Crystal  Symmetry  Method  f-ion valence in the Hubbard-I approximation  Energy cost of promoting an electron from the occupied bands into the f states within Hubbard-I [eV]
DyICl2  C2/m  the Hubbard-I limit (on PBEsol, with multiplets scaled to measurement)  3  4.1
Nd3Os4Ge13  Pm-3n  the Hubbard-I limit (on PBEsol, with multiplets scaled to measurement)  3  2.5
CsNdTe2  R-3m  the Hubbard-I limit (on PBEsol, with multiplets scaled to measurement)  3  2.7
NdGaO3  Pnma  the Hubbard-I limit (on PBEsol, with multiplets scaled to measurement)  3  5.4